- In2GaAlS6 in P-6m2, at 1 GPa: HSE06@PBE calculated band-gap energy 1.1 eV
- cubic perovskite AlBiO3 in Pm-3m: DFT (r2SCAN) unit-cell parameter a 3.757 Å, mass density 8.890 g/cm^3, mean nearest-neighbour distance 2.034 Å, minimum first-shell coordination distance d_min of Al 1.879 Å, longest Al bond length in the first coordination shell 1.879 Å; vs measured: AlBiO3 (perovskite, R3c): density 8.201 g/cm³ (from unit-cell volume)
- HfN in F-43m, -1.2% biaxial strain in the (001) plane: DFT (PBEsol) volume 14 Å3/atom; vs measured: unstrained HfN (Fm-3m): volume 11.53 Å³/atom (diffraction)
- rhombohedral ZnAu3Mg2 in R-3m, no. 166: MACE-MPA-0 (machine-learned potential) K_0 87 GPa
- orthorhombic AlGaIn2As4 in Pmm2, no. 25, -0.8% isotropic strain within the (100) plane: DFT (PBEsol) unit-cell parameter a 4.180 Å, cell length b 8.246 Å, c-axis lattice parameter 5.830 Å, mass density 5.173 g/cm^3, mean nearest-neighbour distance 2.503 Å, minimum first-shell coordination distance d_min of In 2.598 Å
- Cu3Ni in Pm-3m: PET-OMat-S (machine-learned potential) E_f 0.0 eV per atom
- YScInN3 in C2/m, C2/m order with 71% unlike pairs: DFT (r2SCAN) total energy minus that of the C2/m configuration in which 57% of pairs are unlike 13.71 meV atom⁻¹
- monoclinic AlGa5P6 in Cm, no. 8, +1% isotropic strain within the (001) plane: GLLB-SC (remark: doubtful) m_e* 0.35 m_0
- orthorhombic copper gallium oxide in Cmc21, no. 36, under uniaxial strain of +1.6% in the [001] direction, other dimensions fixed: DFT-LDA (remark: doubtful) average DOS within approximately ±0.2 eV of the Fermi level 0.189 states/eV per atom
- cubic NiMoWTa in F-43m, no. 216: MACE-MPA-0 (machine-learned potential) E_f 0.0 eV per atom
- trigonal Cu6SeTe5 in P3m1, no. 156, P = 1.5 GPa: optB88-vdW average DOS within approximately ±0.4 eV of the Fermi level 0.383 states/eV per atom
- Ba2BiSbO6 in R-3, -0.8% biaxial strain in the (10-10) plane: MACE-MPA-0 (machine-learned potential) lowest optical phonon frequency at Γ (imaginary shown as negative) 43.93 cm^-1
- PbCsCl2Br perovskite in P4/mmm, no. 123, -1% [100] uniaxial strain: GW (G₀W₀@PBE) calculated direct band gap 2.640 eV; vs measured: unstrained PbCsCl2Br (alloy, Pnma): band gap 2.88 eV
- trigonal WSSe in P-3m1, no. 164: GFN1-xTB (tight binding) harmonic average of the effective mass of holes over crystal directions 0.726 m_0
- cubic lanthanum zirconate in Fd-3m, no. 227, +3% [001] uniaxial strain: DFT (r2SCAN) strain energy per atom 8.439 meV atom⁻¹, longitudinal stress in uniaxial tension (+) or compression (−) 6.530 GPa
- trigonal Ge2SiC in P3m1, no. 156: rev-vdW-DF2 average DOS within approximately ±0.2 eV of the Fermi level 0.420 states/eV per atom, Fermi velocity averaged over the Fermi surface 6.087 10⁵ m/s